Ni3Mo2O8(SeO3) (P-1): theory against experiment

Volume
- calculated, r2SCAN+U: 11.79 Å³/atom
- expt.: 11.78 Å³/atom (293 K, diffraction)